Calculated properties

nickel monosilicide (space group Pmmn) | LDA | volume 11 Å³/atom [experimental value: NiSi (Pnma): volume 12.09 Å³/atom (diffraction)]
La2PbGeO6 (space group P4/mmm) | LDA | computed band gap 0.0 eV
Ta2Nb2ZrMoN6 (space group P-6) | GGA-PBE | volume 12 Å³/atom
B2 NiAl (space group Pm-3m), +1.6% biaxial strain in the (110) plane | EAM (force field) (remark: without LO-TO splitting) | highest zone-center phonon 327 cm-1
HfZrS4 (space group P-3m1), at 2 GPa | PBE+D3(BJ) | volume 21 Å³/atom
MgCd3S2Se2 (space group P3m1) | PET-MAD-S 1.6 (machine-learned potential) (remark: without LO-TO splitting) | highest zone-center phonon 359 cm-1
Mg6SeTe5 (space group Cmmm), under biaxial strain of +0.8% in the (001) plane | LDA | volume 25 Å³/atom
Nb2VN3 (space group P-6m2) | r²SCAN | lattice constant a 2.893 Å | lattice constant c 16.79 Å | density 7.609 g/cm³ | mean distance to the nearest neighbour 2.170 Å | shortest distance from Nb to its first shell of neighbours 2.208 Å | longest distance from Nb to its first shell of neighbours 2.215 Å